DFT results

Calculations on ordered VSe₀.₅S₀.₅ (No. 44) with PBEsol yield a DOS within ~0.2 eV of E_F of 0.812 states/eV per atom and a mean Fermi velocity ⟨v_F⟩ of 3.141 10⁵ m/s.

Calculations on Ba₂BiTaO₆ (No. 25) (+4.5% biaxial strain parallel to (100), zero out-of-plane strain) with vdW-DF2 yield a calculated bandgap of 1.96 eV. Experiment gives Ba2BiTaO6 (R-3) a band gap of 3.2 eV (film, 40 nm, optical absorption).

With LAK, we obtain for TaReSi (No. 46) a DOS within ~0.4 eV of E_F of 0.368 states/eV per atom.

Calculations on TaTi₃Si₃Ge (No. 25) ((001)-plane biaxial strain: +1.2%) with MACE-MPA-0 (machine-learned potential) yield a strain-induced change in total energy of 1.571 meV per atom and an average in-plane normal stress (+ tensile, − compressive) of 1.314 GPa.

Calculations on Ga₈PAs₆Sb (No. 25) ((001)-plane biaxial strain: -1%) with PET-OMAD-S (machine-learned potential) yield a V/N of 22.8 Å^3/atom.

With HSE06, we obtain for Y2Sc5GaN8 (P4/mmm) (+2% biaxial strain in the (001) plane) a calculated lowest direct bandgap of 1.119 eV.

Calculations on a sheet of ZnBi2Te4 (+2.4% biaxial strain in its plane) with GLLB-SC (remark: doubtful) yield a hole effective mass (harmonic mean over directions) of 0.497 m_0.

Calculations on L12 MnNi₃ (No. 221) with PBEsol yield a Debye temperature (elastic) of 516.2 K.

With rSCAN, we obtain for Te2PbO6 (P21/c) a calculated bandgap of 1.93 eV.

Calculations on Zr2CN (P4/mmm) (on the lattice of Nb2CN) with PBE yield a DOS within ~0.2 eV of E_F of 0.227 states/eV per atom.

Calculations on HfGeN₂ (No. 123) with r²SCAN yield a DOS within ~0.2 eV of E_F of 0.325 states/eV per atom and a mean Fermi velocity ⟨v_F⟩ of 7.301 10⁵ m/s.

With BLYP, we obtain for zinc-blende ZnS (F-43m) (+1.5% biaxial strain in the (001) plane) a strain-induced change in total energy of 2.191 meV per atom and an average in-plane normal stress (+ tensile, − compressive) of 1.232 GPa.